Calculated properties

Within PBEsol+SOC, La2Sn (space group P63/mmc) is found to have a N(E) within ~0.2 eV of EF of 1.741 states/eV per atom.
Within PBEsol, NbV2C2Sn (space group Imm2) (at 3 GPa) is found to have a N(E) within ~0.2 eV of EF of 0.865 states/eV per atom.
Zn4As2S (space group P4/mmm) was studied in PBEsol (remark: doubtful), where its N(E) within ~0.2 eV of EF equals 0.315 states/eV per atom.
TaTe2 (space group R-3m) was studied in r²SCAN+rVV10, where its N(E) within ~0.2 eV of EF equals 0.612 states/eV per atom and its average Fermi velocity equals 4.899 10⁵ m/s.
Within LDA, TaPtSe2Te2 (space group P2/m) is found to have a N(E) within ~0.2 eV of EF of 0.600 states/eV per atom.
Within PBEsol, TiN (space group P-6m2) is found to have a N(E) within ~0.2 eV of EF of 0.682 states/eV per atom, an average Fermi velocity of 2.758 10⁵ m/s, a spin polarisation of the electronic states near the Fermi level of 28.63 %, a shear modulus (VRH average) of 168.4 GPa, a VRH-averaged elastic modulus E of 419.2 GPa and a maximum spin magnetic moment on a single atom of 0.343 Bohr magnetons. Experimentally, TiN (Fm-3m) has a shear modulus of 176.2 GPa and a Young's modulus of 343 GPa.
Ni2Pt2SiGe3 (space group Pm) (under uniaxial strain of +0.5% in the [001] direction) was studied in RPBE, where its N(E) within ~0.2 eV of EF equals 0.365 states/eV per atom.
Within r2SCAN, PtCoSi2 (space group Pmc21) (+1.2% uniaxial strain along [100]) is found to have a N(E) within ~0.2 eV of EF of 0.181 states/eV per atom.
AlCuCoTi (space group Pmmm) was studied in PBEsol, where its N(E) within ~0.2 eV of EF equals 0.780 states/eV per atom and its average Fermi velocity equals 3.282 10⁵ m/s.
Zr2S3Te (space group P3m1) (+1.5% biaxial strain in the (0001) plane) was studied in r2SCAN, where its N(E) within ~0.2 eV of EF equals 0.369 states/eV per atom.
Within LDA (VWN), ordered Zr0.5Ti0.5N (space group P-6m2) (+1.5% equibiaxial strain in (0001)) is found to have a N(E) within ~0.2 eV of EF of 0.261 states/eV per atom.
Ag2AuSn (space group P3m1) (+1.5% biaxial strain in the (0001) plane, other dimensions held) was studied in vdW-DF-cx (remark: doubtful), where its N(E) within ~0.2 eV of EF equals 0.305 states/eV per atom.
Al3Rh2Ir (space group Cmmm) was studied in r2SCAN, where its N(E) within ~0.2 eV of EF equals 0.271 states/eV per atom.
CoBaSO (space group Cmcm) was studied in RPBE, where its N(E) within ~0.2 eV of EF equals 0.383 states/eV per atom, its spin polarisation of the electronic states near the Fermi level equals -92.40 % and its maximum spin magnetic moment on a single atom equals 2.318 Bohr magnetons. Measurements on it find an ordered moment of 3.017 μB (orthorhombic, BaZnSO type, single crystal, for Co, 100 K, neutron Laue diffraction refinement).
hcp Ru (space group P63/mmc) (-1% biaxial strain in the (0001) plane) was studied in r2SCAN, where its N(E) within ~0.2 eV of EF equals 0.722 states/eV per atom and its average Fermi velocity equals 7.394 10⁵ m/s.
Within PBE+D4, Ag2Mg3Li3 (space group Amm2) (+2% equibiaxial strain in (001)) is found to have a N(E) within ~0.2 eV of EF of 0.343 states/eV per atom.
Within r²SCAN+SOC, ordered Cd0.5Hg0.5O (space group P4/mmm) (under uniaxial strain of +1.5% in the [100] direction) is found to have a N(E) within ~0.2 eV of EF of 0.140 states/eV per atom.
Pt5InP (space group P4/mmm) (-0.5% biaxial strain in the (110) plane) was studied in WC, where its N(E) within ~0.2 eV of EF equals 0.189 states/eV per atom.
Within rev-vdW-DF2, VNbTaSi6 (space group P2) (remark: doubtful: the k-mesh, or the interpolation on it, may be too coarse) is found to have a N(E) within ~0.2 eV of EF of 0.430 states/eV per atom.
Within PBE, MoTaCN (space group R3m) is found to have a N(E) within ~0.2 eV of EF of 0.349 states/eV per atom and an average Fermi velocity of 5.754 10⁵ m/s.
PbGeSe3 (space group P3m1) (-1.5% equibiaxial strain in (0001)) was studied in PBE, where its N(E) within ~0.2 eV of EF equals 0.392 states/eV per atom.
Within LDA, Sn2Au (space group Fm-3m) is found to have a N(E) within ~0.2 eV of EF of 0.533 states/eV per atom.
Within LDA, VAlAs2I2 (space group Cm) is found to have a N(E) within ~0.2 eV of EF of 0.447 states/eV per atom, a spin polarisation of the electronic states near the Fermi level of 30.68 % and a maximum spin magnetic moment on a single atom of 0.517 Bohr magnetons.
CoPdOS (space group R3m) (under uniaxial strain of -1.2% in the [0001] direction) was studied in PBEsol (remark: doubtful), where its N(E) within ~0.2 eV of EF equals 0.365 states/eV per atom.
HfZr2C3 (space group I4/mmm) was studied in LDA, where its N(E) within ~0.2 eV of EF equals 0.145 states/eV per atom.
Within LDA, In2Ag3Au (space group P-6m2) (+3.6% equibiaxial strain in (0001)) is found to have a N(E) within ~0.2 eV of EF of 0.238 states/eV per atom.
Within LDA, HfTi2NiSi4 (space group Pm) is found to have a N(E) within ~0.2 eV of EF of 0.585 states/eV per atom.
L10 AuCu (space group P4/mmm) was studied in PBE, where its N(E) within ~0.2 eV of EF equals 0.295 states/eV per atom, its average Fermi velocity equals 9.391 10⁵ m/s, its shear modulus (VRH average) equals 35.74 GPa, its VRH-averaged elastic modulus E equals 98.88 GPa, its C11 equals 191.4 GPa and its C12 equals 113.6 GPa. Experimentally, AuCu (fcc, Fm-3m) has a Young's modulus of 102.97 GPa (polycrystal).
EuAl4 (space group I4/mmm) was studied in PBE (remark: doubtful), where its N(E) within ~0.2 eV of EF equals 0.387 states/eV per atom and its spin polarisation of the electronic states near the Fermi level equals 29.44 %.
alpha-Sn (space group Fd-3m) ((001) in-plane biaxial strain of +1.5%, no out-of-plane cell relaxation) was studied in r²SCAN+SOC, where its N(E) within ~0.2 eV of EF equals 0.051 states/eV per atom.
Within PBE, BiPdAuIn (space group F-43m) is found to have a N(E) within ~0.2 eV of EF of 0.848 states/eV per atom and an average Fermi velocity of 5.093 10⁵ m/s.
Within MS2, Pd2LaGe2 (space group I4/mmm) is found to have a N(E) within ~0.2 eV of EF of 0.531 states/eV per atom.